Calculated properties

## neodymium ditelluride [P4/nmm, tetragonal]
SCAN results
volume per atom: 30.7 A^3/atom
experiment: volume = 29.30 Å³/atom (diffraction)

## Co2TiSi [Fm-3m]
HSE06+D3 results
volume per atom: 11.2 A^3/atom